* Fe7Co (Pmmm): r²SCAN density 8.046 g/cm³, mean NN distance 2.456 Å, unit-cell edge length a 2.849 Å, unit-cell parameter b 4.034 Å, unit cell dimension c 8.078 Å, mean distance between the cobalt site and the 8 closest atoms 2.456 Å
* CoPdS3 (R3c): PBEsol+DMFT largest long-lived d-shell local moment in the paramagnetic state 0.280 μ_B, maximum instantaneous local moment of a d shell 1.411 μ_B, quasi-particle mass in units of the bare band mass 1.296
* CoNiInSb (Pmma): MACE-MPA-0 (machine-learned potential) K0 104 GPa
* lanthanum germanide (LaGe3) (P6_3/mmc), on the lattice of EuGe3: GGA-PBEsol (remark: doubtful) near-Fermi-level density of states (DOS, window half-width ≈ 0.2 eV) 0.364 states/eV per atom
* Ta2Cd (Fmmm): PET-MAD-S 1.6 (machine-learned potential) lowest zone-center optical phonon frequency (negative if imaginary) 64.94 cm-1
* Ca2ScRuO6 (C2/m): GGA-PBEsol net magnetic moment μ 0.29 μB per atom
* Ge2HfSi2Ta3 (Pm): r²SCAN E_f -0.37 eV per atom
* ScOBr (C2/m): LDA atomic volume 18.6 Å3/atom; vs experiment: ScOBr (Pmmn): volume 20.36 Å³/atom (293 K, diffraction)
* BeCd7S6Se2 (P3m1), +2% biaxial strain in the (11-20) plane: HSE unit-cell edge length a 4.161 Å, unit cell dimension c 27.68 Å, density 4.686 g/cm³, mean NN distance 2.497 Å, distance from cadmium to the closest atom in its first coordination shell 2.547 Å, longest center-to-vertex distance in the Cd coordination polyhedron 2.676 Å
* hemusite (Cu6MoS8Sn): HSE atomic volume 20.1 Å3/atom
* MgHg3Se3Te (P3m1), -1.5% biaxial strain in the (11-20) plane: GGA-PBEsol elastic strain energy 2.404 meV/atom, mean in-plane stress σ∥ (positive = tensile) -0.854 GPa
* V-Pd compound VPd5 (Cmmm), -1.6% biaxial strain in the (100) plane: r²SCAN longest center-to-vertex distance in the V coordination polyhedron 2.759 Å, perpendicular strain ε⊥ along the (100) normal 2.105 %
* ordered Hf0.5Ti0.5NH (P4mm): LDA near-Fermi-level density of states (DOS, window half-width ≈ 0.2 eV) 0.096 states/eV per atom
* TaMo3SSe7 (Pm): r2SCAN+D3(BJ) E_f -0.83 eV per atom
* chromium selenide (Cr3Se4) (P-1), +3% biaxial strain in the (001) plane: GGA-PBEsol unit-cell edge length a 3.585 Å, unit-cell parameter b 6.445 Å, unit cell dimension c 6.585 Å, density 6.098 g/cm³, mean NN distance 2.489 Å, distance from chromium to the closest atom in its first coordination shell 2.465 Å; vs experiment: unstrained Cr3Se4 (monoclinic, NiAs-related, C2/m): density 5.818 g/cm³ (X-ray density, X-ray diffraction)
* lead mercury tin sulfide (Pb3Hg2Sn3S8) (Cm): r²SCAN (remark: doubtful: it includes the strain energy of another functional's geometry) E_f -0.41 eV per atom
* calcium zirconium oxide (Ca2ZrO4) (I4/mmm): HSE calculated bandgap energy 4.61 eV
* Ti-Pt-Cu compound TiPt3Cu2 (Cmmm): HSE atomic volume 14.0 Å3/atom
* barium iron cobalt oxide (BaFeCoO6) (P312), at 1.5 GPa: HSE K0 112 GPa
* Fe3TlCd2 (P4/mmm): SevenNet-l3i5 (machine-learned potential) lowest zone-center optical phonon frequency (negative if imaginary) 55.57 cm-1
* Ca2Au4GaGe3 (P-4m2): PBEsol+SOC (remark: doubtful: the average over energy may be far from the value at the Fermi level itself, and can even change the other way) near-Fermi-level density of states (DOS, window half-width ≈ 0.2 eV) 0.402 states/eV per atom
* Cs2MnF6 (P-3m1), +1% biaxial strain in the (0001) plane: GGA-PBEsol unit-cell edge length a 6.121 Å, unit cell dimension c 4.945 Å, density 4.499 g/cm³, mean NN distance 2.107 Å, distance from cesium to the closest atom in its first coordination shell 3.101 Å, longest center-to-vertex distance in the Cs coordination polyhedron 3.198 Å; vs experiment: unstrained Cs2MnF6 (K2PtCl6 type, Fm-3m): density 4.068 g/cm³ (X-ray density)
* Li2AgIn (F-43m): GGA-PBEsol c44 41.33 GPa, VRH Poisson's ratio 0.315
* AsGa7P2Sb4 (R3m): PET-OMAD-S (machine-learned potential) E_f -0.17 eV per atom
* LuInH4F2 (I4/mmm): r²SCAN atomic volume 16.6 Å3/atom
* tantalum sulfide (TaS2), two-dimensional (2D) nanosheet, -1.2% uniaxial strain in its plane, at right angles to a shortest lattice vector: GGA-PBEsol near-Fermi-level density of states (DOS, window half-width ≈ 0.2 eV) 0.750 states/eV per atom, elastic strain energy 1.542 meV/atom, σ2D (uniaxial, tensile positive) -1.278 N/m
* Mg-Ir-Pt-Al compound Mg4IrPtAl2 (P-6m2): GGA-PBEsol near-Fermi-level density of states (DOS, window half-width ≈ 0.2 eV) 0.441 states/eV per atom, Voigt–Reuss–Hill shear modulus 49.41 GPa, E_Hill 127.1 GPa, c11 187.4 GPa, c12 94.27 GPa, c13 56.39 GPa
* FeS (P-6m2), at 12 GPa: LDA (remark: not the ground state) near-Fermi-level density of states (DOS, window half-width ≈ 0.2 eV) 1.300 states/eV per atom, mean carrier speed at the Fermi energy 2.276 10⁵ m/s, spin polarization near EF -36.26 %, largest local magnetic moment (spin contribution) 0.488 μ_B; vs experiment: FeS (P-62c) at ambient pressure: ordered moment 3.21 μB (for Fe)
* Co-Ni-Ru compound Co5Ni3Ru2 (Amm2): GGA-PBEsol near-Fermi-level density of states (DOS, window half-width ≈ 0.2 eV) 1.162 states/eV per atom, spin polarization near EF -19.66 %, largest local magnetic moment (spin contribution) 1.602 μ_B
* magnesium copper oxide (MgCu2O3) (Pmmn), -1% uniaxial strain along [100]: GGA-PBEsol (remark: doubtful: the average over energy may be far from the value at the Fermi level itself, and can even change the other way) near-Fermi-level density of states (DOS, window half-width ≈ 0.4 eV) 0.356 states/eV per atom
* vanadium platinum sulfide (VPt2S6) (R-3), spins alternating (10-11) planes: r²SCAN (remark: doubtful: it includes the strain energy of another functional's geometry) total energy referenced to the ferromagnetically initialised calculation -64.26 meV per V atom
* strontium phosphide (SrP3) (C2/m), at 3 GPa: LDA optical reflectivity at a wavelength of 589 nm 39.62 %, index of refraction n for 589 nm light 4.090, k (589 nm) 1.089, index of refraction n for 193 nm light 1.678, k (193 nm) 2.430